First-principles data

| compound | symmetry | case | functional | remark | result | experiment |
|---|---|---|---|---|---|---|
| trigonal Sn3TiSSe7 | P3m1 | -1.5% (0001) biaxial strain | PET-MAD-S 1.6+D3(BJ) (machine-learned potential) | - | V/N 24 A^3/atom | - |
| cubic WLuF6 | Fm-3m | - | PET-MAD-S 1.6 (machine-learned potential) | - | Hill-averaged shear modulus GH 31.29 GPa; E_VRH 84.55 GPa; elastic stiffness coefficient c11 261.6 GPa; elastic stiffness coefficient c12 11.34 GPa; elastic stiffness coefficient c44 5.65 GPa; Hill-averaged Poisson ratio 0.351 | - |
| monoclinic Pd2Pt2La4As3P | Cm | Cm ordering | SevenNet-l3i5 (machine-learned potential) | - | enthalpy of formation -1.3 eV per atom | - |
| trigonal BiHBrI | P3m1 | - | HSE06+D3(BJ) | - | calculated band gap Eg 1.3 eV | - |
| tetragonal In2BeSiN4 | I-42m | - | HSE | - | calculated lowest direct bandgap 2.611 eV | - |
| orthorhombic H4Hg2N2BrCl | Pmm2 | +2.4% (001) biaxial strain | HSE | - | me* 0.48 mₑ | - |
| hexagonal SnAl3IrY3Ge | P-6 | under uniaxial strain of +0.75% in the [11-20] direction | HSE | - | N(E) within ~0.2 eV of EF 0.206 states/eV per atom; strain energy 0.466 meV per atom; uniaxial stress (+ tensile, − compressive) 0.963 GPa | - |
| monoclinic HgCd2S2Te | Cm | under 1 GPa pressure | GGA-PBEsol | doubtful: the gap is so narrow that the bands may be crossed or inverted | calculated band gap Eg 0.1 eV | - |
| In4P3As | R3m | - | GW (G0W0@r2SCAN) | - | calculated lowest direct bandgap 0.963 eV | - |
| hexagonal Ir3PuB2 | P6/mmm | - | GGA-PBEsol | - | N(E) within ~0.2 eV of EF 1.075 states/eV per atom; spin polarisation of the electronic states near the Fermi level 87.85 %; Hill-averaged shear modulus GH 136.9 GPa; E_VRH 351.6 GPa; elastic stiffness coefficient c11 433.7 GPa; elastic stiffness coefficient c12 160.9 GPa | - |
| MnMoO4 | P4/nbm | on the lattice of CaMoO4 | GGA-PBEsol | - | maximum local spin moment 4.522 μ_B; median optical excitation energy 5.474 eV | - |
| trigonal YCa2S3 | P-3m1 | - | RPA@r2SCAN | - | enthalpy of formation -2.4 eV per atom | - |
| Pt4Cu2InGa | P4/mmm | - | BEEF-vdW | - | N(E) within ~0.4 eV of EF 0.312 states/eV per atom | - |
| triclinic C20H17N3O3 | P1 | under 0.5 GPa pressure | CAM-B3LYP | - | calculated band gap Eg 6.9 eV | - |
| Y2O2Te | I4/mmm | on the lattice of U2O2Te | HSE | - | calculated band gap Eg 1.7 eV | - |
| trigonal PtNbSe2Te2 | P-3m1 | - | RPA@r2SCAN | - | enthalpy of formation -0.4 eV per atom | - |
| tetragonal B7N4P3 | I-4m2 | under uniaxial strain of +1% in the [100] direction | r²SCAN | - | V/N 8 A^3/atom | - |
| Y4Au4SiGe3 | Cm | - | HISS | - | N(E) within ~0.4 eV of EF 0.331 states/eV per atom | - |
| monoclinic C2H3AgClN | P21/m | under 0.5 GPa pressure | r2SCAN+D3(BJ) | doubtful | direction-averaged hole mass mh (harmonic mean) 2.178 mₑ | - |
| tetragonal Ga2InAg3Se6 | I-4 | - | r²SCAN | - | enthalpy of formation -0.5 eV per atom | - |
| gray tin (Sn) | - | - | GGA-PBEsol | - | V/N 35 A^3/atom | volume 34.19 Å³/atom (diffraction) |
| WAlO4 | C2/m | -1.2% biaxial strain in the (001) plane | v2-sregTM | doubtful | direction-averaged hole mass mh (harmonic mean) 4.732 mₑ | - |
| InGaZnO4 | R3m | - | HSE | - | calculated lowest direct bandgap 3.007 eV | InGaZnO4 (R-3m): band gap 3.27 eV (powder, optical gap) |
| cubic Cu2Yb | Fd-3m | constrained to the YbPt2 lattice | TPSS | 4f moments left out | magnetic moment per atom 0.0 Bohr magnetons per atom | - |
| tetragonal CeSi2 | I41/amd | - | GGA-PBEsol | - | V/N 19 A^3/atom | - |
| trirutile-type Ta2MgO6 | - | under uniaxial strain of -1.5% in the [110] direction | r²SCAN | - | V/N 11 A^3/atom | unstrained Ta2MgO6 (P42/mnm): volume 11.38 Å³/atom (diffraction) |
| monoclinic Sn3CoNi3 | Cm | - | MACE-MPA-0 (machine-learned potential) | - | enthalpy of formation 0.0 eV per atom | - |
| hexagonal BiSnNa | P63mc | - | PET-MAD-S 1.6 (machine-learned potential) | - | elastic stiffness coefficient c44 12.27 GPa; Hill-averaged Poisson ratio 0.284; polycrystalline longitudinal sound velocity 2.582 km/s; transverse sound velocity vt of the polycrystalline aggregate 1.418 km/s; Debye temperature (elastic) 146.8 K | - |
| Ba3SrSi2O8 | Amm2 | - | r²SCAN | - | me* 0.54 mₑ | - |
| cubic SnCo2Sc | Fm-3m | - | GGA-PBEsol | - | N(E) within ~0.4 eV of EF 0.543 states/eV per atom; spin polarisation of the electronic states near the Fermi level 30.93 %; maximum local spin moment 0.631 μ_B; E_MAE (easy axis > 0) 0.000 meV per atom; magneto-crystalline anisotropy energy (MAE) per volume (positive values favour an easy axis) 0.000 MJ/m³; orbital moment of the most magnetic element 0.027 μ_B | ordered moment 0.55 μB (for Co, magnetization at 5 K) |
| tetragonal CoMoTiZr | P4mm | - | GGA-PBEsol | - | calculated band gap Eg 0.0 eV | - |
| monoclinic PtSn2TaS8 | P2/m | - | revTPSS | doubtful: the average over energy may be far from the value at the Fermi level itself, and can even change the other way | N(E) within ~0.4 eV of EF 0.233 states/eV per atom | - |